| Compound | Symmetry | Functional | Volume [Å³/atom] | measured |
|---|---|---|---|---|
| Y<sub>3</sub>ZrN<sub>4</sub> | Cmmm | r²SCAN | 13.8 | - |
| NiV2O5 | Cmcm | r2SCAN+U | 12.4 | - |
| Li<sub>2</sub>B<sub>3</sub>C<sub>13</sub> | P-6m2 | r²SCAN | 9.5 | - |
| Cu<sub>3</sub>Mn<sub>3</sub>S<sub>8</sub> | R-3m | r²SCAN | 16.9 | - |
| Hf<sub>3</sub>BN<sub>2</sub> | Immm | r²SCAN | 12.3 | - |
| TiMoS<sub>4</sub> | P-3m1 | rev-vdW-DF2 | 18.1 | - |
| B82-Zr<sub>2</sub>Al | - | r²SCAN | 20.6 | - |
| ErHg<sub>2</sub> | P6/mmm | r²SCAN | 23.1 | volume = 22.80 Å³/atom (diffraction) |
| TaNbO2 | R-3m | r²SCAN | 12.5 | - |
| BaPrCuS<sub>3</sub> | Pnma | r2SCAN+rVV10 | 24.4 | - |
| HfZr<sub>2</sub>N<sub>4</sub> | Fd-3m | r²SCAN | 13.5 | - |
| CuHfZr<sub>3</sub>Ta<sub>3</sub>O<sub>16</sub> | P1 | r²SCAN | 10.8 | - |